DFT results

Crystal; Symmetry; System; Method; Remark; Result; measured
TaWMo2N4; P-3m1; at 12 GPa; r2SCAN+SOC; -; density of states within about 0.2 eV of the Fermi energy 0.311 states/eV per atom; -
Pb3CdSnS5; R3m; uniaxial [0001] strain of +0.5%; HSE; without LO-TO splitting; top zone-centre optical mode 247 cm^-1; -
Ca2PdIn; P4/mmm; -; r²SCAN; -; "cell length a 3.600 Å; c lattice constant 7.639 Å; crystal density 5.054 g/cm³; mean nearest-neighbour distance 3.125 Å"; -
KCuO; I4/mmm; -1.5% biaxial strain in the (001) plane; r2SCAN+D3(BJ); -; "energy relative to the unstrained structure 2.455 meV per atom; mean in-plane normal stress in the tension-positive convention -1.417 GPa"; -
HfTiTe6; Pm; -; r2SCAN+rVV10; -; bulk modulus B 33 GPa; -
Mg2CuGaSe4; I-42m; [110] axis strained by +2.4%, remaining dimensions unchanged; GGA-PBEsol; -; "energy relative to the unstrained structure 3.829 meV per atom; σ (uniaxial, tension positive) 2.112 GPa"; -
Ga4PAs2Sb; R3m; -; PET-OMAD-S (machine-learned potential); -; ΔEf -0.3 eV/atom; -
BCl3; P6_3/m; at 2 GPa; PET-OMat-S+D3(BJ) (machine-learned potential); -; volume per atom 22 Å³ per atom; BCl3 (P63/m) at ambient pressure: volume = 26.21 Å³/atom (diffraction)
Sc2HfS4; Cmmm; -; HSE12s; -; density of states within about 0.2 eV of the Fermi energy 0.327 states/eV per atom; -
BiInO3; Pnma; -; rev-vdW-DF2; -; computed band gap 2.5 eV; -
Zn2SnSe3S; Cm; -; PET-OMat-S (machine-learned potential); -; bulk modulus B 31 GPa; -
BaPtCuZn; R3m; -; r2SCAN+SOC; -; density of states within about 0.2 eV of the Fermi energy 0.425 states/eV per atom; -